GGA-PBE predicts that WCu (Pm-3m) (remark: without LO-TO splitting) has an ω_max(Γ) of 198 cm^-1.
HSE06 hybrid DFT gives Cs2AgGaCl6 (Fm-3m) a computed bandgap energy of 2.1 eV.
r2SCAN meta-GGA predicts that Ga2AlPAs2 (P3m1) (+0.75% biaxial strain in the (11-20) plane) has a m_e* of 0.09 m0.
GGA-PBEsol predicts that LaH2F (P4/mmm) has a m_e* of 0.91 m0.
MACE-MPA-0 (machine-learned potential) gives CaFeOS (Cmc21) (4 GPa) (remark: doubtful: it relaxed to a cell whose proportions differ from the given one's by over 8%) a V/N of 17 Å³ per atom. As measured, CaFeOS (P63mc) at ambient pressure has a volume of 17.29 Å³/atom (293 K, diffraction).
optB86b-vdW gives Hf2ZrC3 (I4/mmm) a density of states N(E) averaged over approximately E_F ± 0.2 eV of 0.137 states/eV per atom.
GGA-PBEsol predicts that WMo3 (Immm) has a density of states N(E) averaged over approximately E_F ± 0.2 eV of 0.574 states/eV per atom, a ⟨v_F⟩ of 7.363 10⁵ m/s, a Drude ħω_p (rms average over x, y and z) of 8.230 eV and a mean ρ_0 × λ over crystal directions of 6.552 10⁻¹⁶ Ω m².
GGA-PBEsol gives NbIrAl2 (I-4m2) a density of states N(E) averaged over approximately E_F ± 0.2 eV of 0.643 states/eV per atom and a ⟨v_F⟩ of 3.213 10⁵ m/s.
GGA-PBE gives In10GaSn (C2) a lattice parameter along the a axis of 11.54 Å, a unit-cell parameter b of 5.757 Å, a unit-cell parameter c of 10.25 Å, a theoretical density of 6.840 g/cc, an average nearest-neighbor distance of 3.312 Å and an interaxial angle β in the conventional cell of 107.6 deg.
r2SCAN+rVV10 predicts that GeVCSn (P3m1) (remark: not the ground state) has a density of states N(E) averaged over approximately E_F ± 0.2 eV of 0.566 states/eV per atom, a ⟨v_F⟩ of 3.370 10⁵ m/s, an electron spin polarization in an energy window around E_F of 21.91 % and a largest local magnetic moment (spin contribution) of 1.553 Bohr magnetons.
GGA-PBEsol predicts that NbTiAlC (P-3m1) has a density of states N(E) averaged over approximately E_F ± 0.4 eV of 0.341 states/eV per atom.
PET-OMAD-S+D3(BJ) (machine-learned potential) predicts that PbSi5N8 (Pm) has a softest optical mode frequency at q = 0 (negative if unstable) of 67.83 cm^-1.
DFT-LDA gives Cd3SSe2 (P-3m1) a ΔE_f of -0.5 eV/atom.
GGA-PBEsol predicts that B20 nickel monosilicide (P213) has a V/N of 11 Å³ per atom. Experiment gives NiSi (Pnma) a volume of 12.10 Å³/atom (diffraction).
GGA-PBE gives Si2CGe (Pmn21) (-0.75% biaxial strain in the (001) plane) (remark: doubtful) a strain-induced change in total energy of 1.237 meV atom⁻¹.
GLLB-SC gives m-hafnia a m_e* of 1.42 m0.
PET-OMAD-S (machine-learned potential) predicts that SiWO5 (I4mm) (1.5 GPa) has a V/N of 15 Å³ per atom.
MACE-MPA-0 (machine-learned potential) gives Mg3Zn5S4Se4 (Pm) (ε_[010] = +1.5%, uniaxial) a strain-induced change in total energy of 1.034 meV atom⁻¹ and a uniaxial stress (+ tensile, − compressive) of 0.946 GPa.
GGA-PBEsol predicts that Ba2ZrTiO6 (P4/mmm) has a V/N of 14 Å³ per atom.
GGA-PBE predicts that HfSiO4 (hafnium silicate) (P21/c) has a theoretical density of 7.309 g/cc, an average nearest-neighbor distance of 1.840 Å, a lattice parameter along the a axis of 5.354 Å, a unit-cell parameter b of 4.601 Å, a unit-cell parameter c of 5.345 Å and an interaxial angle β in the conventional cell of 111.0 deg. Experiment gives HfSiO4 (hafnon, zircon type, I41/amd) a density of 7 g/cm³.
r2SCANh+D4 gives hexagonal La2O3 (P-3m1) (-1.5% biaxial strain in the (0001) plane) a computed minimum direct energy gap of 5.186 eV. Experimentally, La2O3 (C-form, Ia-3) has an optical gap of 5.6 eV (film, onset of strong absorption, UV absorption edge).
PET-OMAD-S (machine-learned potential) gives Ba2CaTeO6 (I4/m) (remark: doubtful: the cell is unstable against strain in DFT) a C44 of 25.28 GPa, a ν_VRH of 0.317, a polycrystalline longitudinal elastic wave velocity v_l of 5.347 km/s, a transverse sound velocity v_t of the polycrystalline aggregate of 2.765 km/s and a Debye temperature derived from elastic moduli of 373.4 K.
GGA-PBEsol predicts that A-type yttria (P-3m1) has a V/N of 13 Å³ per atom. In the lab, Y2O3 (Ia-3) shows a volume of 14.91 Å³/atom (diffraction).
PBE+D3(BJ) gives NbPCl (R3m) a lattice parameter along the a axis of 3.326 Å, a unit-cell parameter c of 19.17 Å, a theoretical density of 4.323 g/cc and an average nearest-neighbor distance of 2.496 Å.